Computed values

Task: estimate the PBEsol result for AlGaIn₂O₆ (P6̄m2).
Answer: K_0 191 GPa

Task: estimate the SevenNet-l3i5 (machine-learned potential) result for CuSc₂O₄ (R3m) (remark: doubtful: it relaxed to a cell whose proportions differ from the given one's by over 8%).
Answer: K_0 153 GPa

Q: What does PBEsol give for Sc₂In₃N₅ (R3̄m)?
A: The K_0 is 189 GPa.

Q: What does PET-OMAD-S (machine-learned potential) give for W2PtSi3 (Cm)?
A: The K_0 is 225 GPa.

In experiments on Sn3N4 (γ, spinel, Fd-3m), the bulk modulus is 149 GPa (equation of state).
Task: estimate the PET-MAD-S 1.6 (machine-learned potential) result for Sn₃N₄ (I4̄3d).
Answer: K_0 95 GPa

In experiments on ZrN (Fm-3m), the bulk modulus is 216 GPa (single crystal, from measured single-crystal elastic constants).
Task: estimate the LDA result for rocksalt ZrN.
Answer: K_0 288 GPa

Q: What does PET-MAD-S 1.6 (machine-learned potential) give for Cd₂AsI (R3̄m)?
A: The K_0 is 44 GPa.

Task: estimate the rigid-ion Morse (force field) result for Zr₂BaCaO₆ (P4mm) (remark: doubtful).
Answer: K_0 182 GPa

Task: estimate the GFN1-xTB (tight binding) result for Al₆P₂NAs₃ (P31m).
Answer: K_0 71 GPa

Task: estimate the PET-OMAD-S (machine-learned potential) result for Bi₂LaBaSb₂ (Cm).
Answer: K_0 38 GPa

Task: estimate the PBE result for Cu₃AgOS (R3m).
Answer: K_0 51 GPa

Q: What does SevenNet-0 (machine-learned potential) give for GaSc₂N₃ (P3̄m1) (at the lattice parameters of Sc₂AlN₃)?
A: The K_0 is 254 GPa.